DFT results

We ran GFN1-xTB (tight binding) on WMo2ReS8 [No. 25] (+1.5% uniaxial strain parallel to [001]) (remark: doubtful: it relaxed to a cell whose proportions differ from the given one's by over 8%) and found that its cell volume per atom is 18 Å³/atom.
We ran r2SCAN meta-GGA on LaTaO4 [No. 115] and found that its cell volume per atom is 13 Å³/atom. Experimentally, LaTaO4 (Cmc21) has a volume of 13.63 Å³/atom (diffraction).
When trigonal Se [P3221] is calculated with r2SCAN+rVV10, the cell volume per atom is 27 Å³/atom. In the lab, Se (P3221) shows a volume of 27.10 Å³/atom (diffraction).
We ran PET-OMAD-S (machine-learned potential) on TaVO5 [P21/m] and found that its cell volume per atom is 13 Å³/atom. Experiment gives TaVO5 (Pnma) a volume of 16.19 Å³/atom (diffraction).
We ran PET-MAD-S 1.6 (machine-learned potential) on Sn2Pb3CGe4 [R3m] and found that its cell volume per atom is 28 Å³/atom.
We ran WC on PbIrPAs [No. 156] and found that its cell volume per atom is 24 Å³/atom.
We ran vdW-DF-C09 on HfTiNbN3 [No. 44] and found that its cell volume per atom is 11 Å³/atom.
When KLaTi2O6 [No. 38] is calculated with GGA-PBEsol, the cell volume per atom is 12 Å³/atom.
We ran PET-OMAD-S (machine-learned potential) on ilmenite-type ZnGeO3 [R-3] (+1% biaxial strain in the (10-10) plane) and found that its cell volume per atom is 10 Å³/atom.
When Ti3Ta5C4 [No. 156] (-1.5% uniaxial strain parallel to [0001]) is calculated with r2SCAN meta-GGA, the cell volume per atom is 13 Å³/atom.
When SnHfSi2O8 [No. 10] (Pm-type order, 67% pairs of dissimilar atoms) is calculated with GGA-PBEsol, the cell volume per atom is 10 Å³/atom.
We ran GGA-PBEsol on W3GeSi5 [No. 42] (under biaxial strain of +1.5% in the (001) plane) and found that its cell volume per atom is 14 Å³/atom.
When ordered Ba0.8Ca0.2O [No. 139] (under biaxial strain of +0.8% in the (100) plane) is calculated with rigid-ion Morse (force field), the cell volume per atom is 20 Å³/atom.
When CuCoNi2 [R-3m] is calculated with EAM (force field), the cell volume per atom is 11 Å³/atom.
When Hf2NbN2 [R3m] is calculated with PET-OMAD-S (machine-learned potential), the cell volume per atom is 13 Å³/atom.
When FePt3 [No. 123] is calculated with SevenNet-0 (machine-learned potential), the cell volume per atom is 15 Å³/atom. When FePt3 (Pm-3m) is measured, the volume is 14.42 Å³/atom (diffraction).
We ran PET-OMat-S (machine-learned potential) on MnFePt2Ni4 [No. 25] and found that its cell volume per atom is 13 Å³/atom.
We ran GGA-PBEsol on ordered AlTa0.5Nb0.5O4 [No. 3] and found that its cell volume per atom is 10 Å³/atom.
We ran GFN1-xTB (tight binding) on Ga3P2As [No. 8] (chemically ordered, Imm2) and found that its cell volume per atom is 23 Å³/atom.
We ran PET-OMat-S (machine-learned potential) on WCrO6 [No. 123] and found that its cell volume per atom is 14 Å³/atom.
We ran rigid-ion Morse (force field) on ordered Sn0.5Ge0.25Si0.25O2 [No. 35] (under biaxial strain of -1% in the (001) plane) and found that its cell volume per atom is 10 Å³/atom.
We ran DFT-LDA on ZrSi3C2Ge2 [No. 156] and found that its cell volume per atom is 15 Å³/atom.
When Hf4WSi5 [No. 166] (at p = 6 GPa) is calculated with r2SCAN meta-GGA, the cell volume per atom is 18 Å³/atom.
When Ni4AlAs3 [No. 187] is calculated with GGA-PBEsol, the cell volume per atom is 14 Å³/atom.